Calculated properties

Task: estimate the r2SCAN+D3(BJ) result for a neutral Se-site vacancy in ZrHfSe$_{2}$Te$_{2}$ (P$\bar{3}$m1, No. 164) (periodic cell with 24 atoms).
Answer: electronic density of states near the Fermi level (within about 0.4 eV) 0.453 states/eV per atom

Q: What does DFT-r2SCAN give for A15 Cr$_{3}$Si?
A: The electronic density of states near the Fermi level (within about 0.4 eV) is 0.654 states/eV per atom.

Q: What does rVV10 give for a neutral Al-site vacancy (10-fold site) in Al$_{4}$CuRu (R$\bar{3}$m, No. 166) (periodic cell with 24 atoms)?
A: The electronic density of states near the Fermi level (within about 0.4 eV) is 0.450 states/eV per atom.

Q: What does DFT-PBE give for a neutral Ge-on-Si antisite (4-fold site) in Si2CGe (P63mc) (32-atom cell)?
A: The electronic density of states near the Fermi level (within about 0.4 eV) is 0.197 states/eV per atom.

Task: estimate the r2SCAN+rVV10 result for WSTe (Pm, No. 6).
Answer: electronic density of states near the Fermi level (within about 0.4 eV) 0.257 states/eV per atom

Q: What does SCAN give for LuYIr6B3C (P-6m2)?
A: The electronic density of states near the Fermi level (within about 0.4 eV) is 0.311 states/eV per atom.

Q: What does WC give for MnRhAs (P-62m)?
A: The electronic density of states near the Fermi level (within about 0.4 eV) is 0.526 states/eV per atom, the spin polarization around the Fermi energy is -53.79 % and the maximum spin magnetic moment on a single atom is 3.312 Bohr magnetons.
Experiment gives it an ordered moment of 3.55 μB (hexagonal Fe2P-type, for Mn, 6 K, neutron diffraction).

Q: What does DFT-PBEsol give for a neutral Zn-site vacancy in SnZnAs$_{2}$ (R3m, No. 160) (periodic cell with 28 atoms)?
A: The electronic density of states near the Fermi level (within about 0.4 eV) is 0.216 states/eV per atom.